Computed values

formula & symmetry & system & functional & remark & result & expt. \\
\hline
ordered MoSe$_{0.75}$S$_{0.25}$Te & - & nanosheet & DFT (PBEsol) & - & mean distance to the nearest neighbour 2.541 Å; height between the outermost atoms 3.521 Å; lattice constant a 6.725 Å; mean distance from Se to its 3 nearest neighbours 2.532 Å; mean distance from S to its 3 nearest neighbours 2.402 Å & - \\
YCI & - & neutral Y vacancy in a sheet, 24-atom cell & DFT (PBEsol) & - & density of states within about 0.4 eV of the Fermi level 0.228 states/eV per atom & - \\
A15 Nb$_3$Ge & - & point defect Mo$_{Nb}$, on 1 of 24 sublattice sites & r2SCAN meta-GGA & - & substitution energy 0.0 eV & - \\
PtAgMg & #74 & - & DFT (PBE) & - & density of states within about 0.4 eV of the Fermi level 0.404 states/eV per atom & - \\
ZnSiO$_3$ & #12 & neutral point defect V$_{Zn}$, supercell size: 30 atoms & HSE03 & - & theoretical widest gap near the Fermi level 3.652 eV; theoretical gap between filled and empty levels 0.000 eV; net spin moment of the cell 2 μB; largest spin moment on one atom 0.460 μB & - \\
As2Se3 & - & neutral Se-on-As antisite (6-fold site) in a sheet, 30-atom cell & DFT-LDA & - & work function 4.4 eV & - \\
antiperovskite Sr3PbO & Pm-3m & - & PBE+D3(BJ) & - & volume 27 Å³ per atom & volume = 27.32 Å³/atom (diffraction) \\
NiIn2 & I4/mcm & Co substituting for Ni, 1 in 8 & DFT (PBEsol) & - & density of states within about 0.4 eV of the Fermi level 0.522 states/eV per atom & - \\
ordered Sn$_{0.5}$Ge$_{0.5}$ & #51 & neutral point defect V$_{Sn}$, 32-atom supercell, Ge-rich conditions & DFT (PBEsol) & doubtful: it includes the strain energy of another functional's geometry & defect formation energy 1.5 eV & - \\
RuP & Pnma & (100) surface, 11.0 Å film & DFT (PBEsol) & - & work function 5.0 eV & - \\
ordered Sc$_{0.75}$In$_{0.25}$N & #139 & point defect Sn$_{In}$, on 1 of 4 sublattice sites & DFT (PBE) & - & lattice constant a 4.564 Å; lattice constant c 9.152 Å; mean distance from the doped site to its 6 nearest neighbours 2.269 Å; change in volume per atom -0.159 % & - \\
ordered Si$_{0.5}$Ge$_{0.25}$Sn$_{0.25}$ & #156 & point defect Sb$_{Sn}$, on 1 of 9 sublattice sites & DFT (PBE) & - & density of states within about 0.4 eV of the Fermi level 0.146 states/eV per atom & - \\
RhCuAl$_4$ & #97 & (100)-oriented surface, 11.9 Å slab & DFT (PBEsol) & - & density of states within about 0.2 eV of the Fermi level 0.448 states/eV per atom & - \\
ordered In$_{0.5}$Ga$_{0.5}$AlO$_3$ & #8 & neutral point defect O$_{i}$, supercell size: 30 atoms & DFT (PBEsol) & - & largest shift of a host atom 0.804 Å & - \\
Mg$_3$Sn & #221 & (111)-oriented surface, 5.1 Å slab & revPBE+D3(BJ) & doubtful: the k-mesh, or the interpolation on it, may be too coarse & density of states within about 0.2 eV of the Fermi level 0.545 states/eV per atom & - \\
FeCoNi & #44 & (010)-oriented surface, 5.3 Å slab & DFT (PBEsol) & - & mean distance to the nearest neighbour 2.433 Å; distance between the film's outermost nuclei 3.478 Å; shortest distance between two atoms 2.426 Å & - \\
In$_2$GaN$_3$ & #156 & neutral point defect V$_{In}$ (site 1 of 4), supercell size: 36 atoms & DFT (PBEsol) & doubtful: the moment doesn't fit the electron count, so bands are partly filled on this k-mesh & theoretical gap between filled and empty levels 0.000 eV & - \\
TiCuAl$_2$ & #44 & - & PET-OMat-S (machine-learned potential) & - & bulk modulus 103 GPa & - \\
CsCl-type RuSi & #221 & (110)-oriented surface, 10.4 Å slab & DFT (PBE) & - & density of states within about 0.2 eV of the Fermi level 0.374 states/eV per atom & - \\
ordered AlAs$_{0.5}$Sb$_{0.5}$ & #160 & point defect Si$_{Al}$ (next to 3 As and 1 Sb), on 1 of 14 sublattice sites & DFT-LDA & - & lattice constant a 4.163 Å; lattice constant c 20.23 Å; mean distance from the doped site to its 4 nearest neighbours 2.520 Å; change in volume per atom 0.034 % & - \\
InAl$_2$N$_2$As & #119 & point defect Fe$_{In}$, on 1 of 5 sublattice sites & PET-OMat-S (machine-learned potential) & - & substitution energy 0.4 eV & - \\
Cd2SSe & P3m1 & (11-20) surface, 8.6 Å film & PBE+D3(BJ) & - & ionization potential 6.0 eV & - \\
wurtzite AlN & - & (11$\bar{2}$0)-oriented surface, 6.2 Å slab & DFT (PBEsol) & - & electron affinity 3.1 eV & AlN (wurtzite, P63mc): electron affinity = 1.9 eV (298 K) \\
NaSrAs & #189 & neutral point defect V$_{Na}$, supercell size: 27 atoms & HSE06+D3(BJ) & - & theoretical widest gap near the Fermi level 1.343 eV; theoretical gap between filled and empty levels 0.206 eV; largest spin moment on one atom 0.112 μB & - \\